Calculations on hcp Er with DFT (r2SCAN) (remark: doubtful) yield a volume of 32.6 Å³/atom. Experiment gives it a volume of 30.50 Å³/atom (43 K, diffraction).
Calculations on tetragonal LaFeCoB2 in I-4m2, No. 119 with SevenNet-l3i5 (machine-learned potential) yield a volume of 13.7 Å³/atom.
With DFT (PBEsol), we obtain for monoclinic In2Se in C2/m, No. 12 a volume of 26.2 Å³/atom.
With DFT (PBEsol), we obtain for tetragonal SrPb2SnO in P4/mmm, No. 123 a volume of 25.0 Å³/atom.
With BLYP, we obtain for Sc4CSe2S in Cmmm a volume of 19.0 Å³/atom.
With DFT (LDA), we obtain for cubic Hf3UN4 in Pm-3m, No. 221 a volume of 11.8 Å³/atom.
Calculations on triclinic Nb5Pt in P-1, No. 2 with DFT (PBEsol) yield a volume of 17.1 Å³/atom.
Calculations on hexagonal MgPbSSe in P-6m2, No. 187 with PET-OMat-S (machine-learned potential) yield a volume of 24.0 Å³/atom.
Calculations on tetragonal VGeO4 in I4_1md, No. 109 with CHGNet 0.3.0 (machine-learned potential) yield a volume of 10.1 Å³/atom.
With DFT (r2SCAN), we obtain for tetragonal Co4CuNi3P4 in I-42m, No. 121 a volume of 10.8 Å³/atom.
With DFT (r2SCAN), we obtain for trigonal LaAu2ZnAl2 in P-3m1, No. 164 a volume of 20.1 Å³/atom.
With MACE-MPA-0 (machine-learned potential), we obtain for hexagonal Hf4C2SiGe in P-6m2, No. 187 a volume of 15.8 Å³/atom.
Calculations on NbV2Ru6Zn3 in Immm with HSE03 yield a volume of 13.6 Å³/atom.
Calculations on Ag2ClF2 in Fddd with SevenNet-l3i5 (machine-learned potential) yield a volume of 18.0 Å³/atom.
With r²SCAN+SOC, we obtain for tetragonal BaLaS2F in P4/nmm, No. 129 a volume of 26.2 Å³/atom.
Calculations on AlIn4P2Sb3 in Cm with PET-OMat-S (machine-learned potential) yield a volume of 30.8 Å³/atom.
With DFT (r2SCAN), we obtain for tetragonal NpCuPO in P4/nmm, No. 129 a volume of 14.8 Å³/atom. Experimentally, it has a volume of 14.57 Å³/atom (100 K, diffraction).
Calculations on TaNb in R-3m with DFT (PBEsol) yield a volume of 18.1 Å³/atom.
With AM05, we obtain for lithium niobate-type MgTiO3 a volume of 10.3 Å³/atom. In the lab, MgTiO3 (R-3) shows a volume of 10.25 Å³/atom (diffraction).
Calculations on thortveitite-type Sc2Ge2O7 with hybrid DFT (HSE06) yield a volume of 12.5 Å³/atom.
Calculations on monoclinic AgMnO4 in P2_1/c, No. 14 with DFT (PBEsol) yield a volume of 13.4 Å³/atom. Measurements on it find a volume of 13.93 Å³/atom (diffraction).
Calculations on rhombohedral HfTiZrS3Se3 in R3, No. 146 with rev-vdW-DF2 yield a volume of 22.5 Å³/atom.
Calculations on rhombohedral LiAlS2 in R3m, No. 160 with DFT (PBEsol) yield a volume of 17.2 Å³/atom.
Calculations on triclinic Ag2Pd4Al in P1, No. 1 with DFT (r2SCAN) yield a volume of 15.4 Å³/atom.
With MACE-MPA-0 (machine-learned potential), we obtain for rhombohedral LaSc3O6 in R3, No. 146 a volume of 13.0 Å³/atom.
With r²SCAN+D3(BJ), we obtain for tetragonal MgSc5Ir4 in P4/mmm, No. 123 a volume of 18.0 Å³/atom.
Calculations on tetragonal Ti3TaRu2 in P4/mmm, No. 123 with DFT (r2SCAN) yield a volume of 15.4 Å³/atom.
With PET-MAD-S 1.6 (machine-learned potential), we obtain for rhombohedral Nb6Cu7 in R-3m, No. 166 a volume of 14.5 Å³/atom.
With PET-MAD-S 1.6 (machine-learned potential), we obtain for rhombohedral LaYS2 in R-3m, No. 166 a volume of 23.4 Å³/atom.
With SevenNet-l3i5 (machine-learned potential), we obtain for tetragonal Be2Zn3SSe4 in I-4m2, No. 119 a volume of 20.4 Å³/atom.
With rVV10, we obtain for monoclinic Al5GaSe6 in Cm, No. 8 (remark: doubtful: it relaxed to a cell whose proportions differ from the given one's by over 8%) a volume of 25.8 Å³/atom.
With r²SCAN+D3(BJ)-ATM, we obtain for tetragonal HfTi3Mo4N4 in I4mm, No. 107 a volume of 12.1 Å³/atom.